According to optPBE-vdW, MgSe₂Zn (R3m) (-1.5% biaxial strain parallel to (0001)) has a theoretical smallest valence-to-conduction band gap at the same k-point of 1.575 eV. According to DD-RSH-CAM, S (C2221) (+1.5% biaxial strain in the (001) plane, other dimensions held) (remark: doubtful: the k-points may have missed a band edge, or a crossing of bands) has a theoretical smallest valence-to-conduction band gap at the same k-point of 3.691 eV. At the HSE06+D3 level, AlBrI₂ (Cm) shows a theoretical smallest valence-to-conduction band gap at the same k-point of 3.412 eV. At the DD-r²SCANH level, IrNaS₂ (P6₃/mmc) shows a theoretical smallest valence-to-conduction band gap at the same k-point of 1.908 eV. According to rVV10, TiZr2S2Se4 (C2/m) (+0.75% biaxial strain in the (010) plane) (remark: doubtful: the gap is so narrow that the bands may be crossed or inverted) has a theoretical smallest valence-to-conduction band gap at the same k-point of 0.161 eV. According to TASK, BaMg₂O₃ (Immm) (at a pressure of 12 GPa) has a theoretical smallest valence-to-conduction band gap at the same k-point of 5.065 eV. At the HSE12 level, HMg₂N (R3̄m) shows a theoretical smallest valence-to-conduction band gap at the same k-point of 3.563 eV. According to DD-PBE0, N (P63/mmc) has a theoretical smallest valence-to-conduction band gap at the same k-point of 14.57 eV. As measured, N2 (Pa-3) has an optical gap of 8.5 eV (film, 6 K, VUV absorption). According to LDA, hexagonal Ga2S3 (P61) (-2% biaxial strain in the (0001) plane) has a theoretical smallest valence-to-conduction band gap at the same k-point of 1.643 eV. As measured, unstrained Ga2S3 (monoclinic, Cc) has a band gap of 3.05 eV (single crystal, 300 K, thermoreflectance). At the r²SCANh level, Rb2CdO2 (Ibam) shows a theoretical smallest valence-to-conduction band gap at the same k-point of 2.556 eV. According to r²SCAN0, AgAlO2 (P63/mmc) (+1% biaxial strain in the (0001) plane) has a theoretical smallest valence-to-conduction band gap at the same k-point of 5.264 eV. At the TASK level, Al₃GaN₄ (C2/m) (at a pressure of 8 GPa) shows a theoretical smallest valence-to-conduction band gap at the same k-point of 5.677 eV. Experiment gives Al0.75Ga0.25N (alloy, wurtzite, P63mc) a band gap of 5.25 eV (film, 300 K, deep-UV photoluminescence). According to M06-SX, AlAs₄GaIn₄Sb₂ (P1) has a theoretical smallest valence-to-conduction band gap at the same k-point of 0.519 eV. According to CAM-B3LYP, zinc-blende gallium monophosphide (F4̄3m) has a theoretical smallest valence-to-conduction band gap at the same k-point of 5.494 eV. As measured, GaP (F-43m) has a smallest direct gap of 2.88 eV (0 K, optical absorption). According to DD-PBE0, Al₄P₄SZn (R3m) has a theoretical smallest valence-to-conduction band gap at the same k-point of 3.171 eV. According to LDA, AlBN2 (P-4m2) (-1.5% uniaxial strain along [100]) has a theoretical smallest valence-to-conduction band gap at the same k-point of 3.031 eV.